TaNbAsP (Pc, #7) by BLYP => theoretical electronic band gap 0.00 eV
Mg2GeSiN4 (I-4, #82) by DFT (PBEsol) => theoretical electronic band gap 3.37 eV
ZrInZn2 (P4/mmm, #123) by DFT (PBEsol) => theoretical electronic band gap 0.00 eV
Ta3W5 (Cmmm) by DFT (LDA) => theoretical electronic band gap 0.00 eV
PbSi3 (P3m1, #156) by HSE12s => theoretical electronic band gap 0.00 eV
Na3La3S3Te2Se (Cm, #8) by HISS => theoretical electronic band gap 2.83 eV
Ta4ZnC2S (P-6m2, #187) by hybrid DFT (HSE06) => theoretical electronic band gap 0.00 eV
HfZr3C2As2 (P3m1, #156) by hybrid DFT (HSE06) => theoretical electronic band gap 0.00 eV
GaAlN2 (R-3m, #166), uniaxial strain ∥ [0001]: +2.25% by hybrid DFT (HSE06) => theoretical electronic band gap 3.12 eV
CuInSn (P2/m), on the lattice of AgInSn by hybrid DFT (HSE06) => theoretical electronic band gap 0.00 eV
Au2Ag2Al (I4/mmm), on the lattice of Pd2Ag2Al by hybrid DFT (HSE06) => theoretical electronic band gap 0.00 eV
TlInSeCl6 (I-4, #82), uniaxial strain ∥ [001]: -2.4% by DD-RSH-CAM => theoretical electronic band gap 3.44 eV
zirconium difluoride (ZrF2) (R3m, #160) by HSE06+D3 => theoretical electronic band gap 2.48 eV
CsBe4P3 (P4/mmm, #123) by hybrid DFT (HSE06) => theoretical electronic band gap 1.48 eV
BeAg2GeO4 (I-4, #82) by hybrid DFT (HSE06) => theoretical electronic band gap 2.20 eV
Cs3Rb3Zn2HgTe3 (Imm2) by r2SCAN+D3(BJ)-ATM => theoretical electronic band gap 2.09 eV
Cu4ZrS4 (I-42m) by hybrid DFT (HSE06) => theoretical electronic band gap 2.86 eV
VGa (Cmcm, #63), (001)-plane biaxial strain: -0.75% by hybrid DFT (HSE06) => theoretical electronic band gap 0.00 eV; vs expt.: unstrained VGa (phase not stated): band gap 0 eV (a metal, no gap)
Ba2Cu3AgO4 (C2/m, #12) by r2SCAN+rVV10 => theoretical electronic band gap 1.87 eV
Ga2SiSe (I-42d, #122), biaxially strained by +1% in the (100) plane, cell otherwise fixed by DFT (PBEsol) => theoretical electronic band gap 0.84 eV
Cu3AsS4 (P-43m, #215), uniaxial strain ∥ [110]: +2% by DFT (PBEsol) => theoretical electronic band gap 0.00 eV; vs expt.: unstrained Cu3AsS4 (Pmn21): band gap 1.24 eV
YAuInGa4 (P4/mmm) by hybrid DFT (HSE06) => theoretical electronic band gap 0.00 eV
cadmium(II) oxide (CdO) (R3m, #160) by DFT (r2SCAN) (remark: doubtful: the gap is so narrow that the bands may be crossed or inverted) => theoretical electronic band gap 0.11 eV; vs expt.: CdO (phase not stated): optical gap 2.1 eV (table mostly from optical gaps)
GdFClI (R3m) by HSE06+D3(BJ) => theoretical electronic band gap 3.66 eV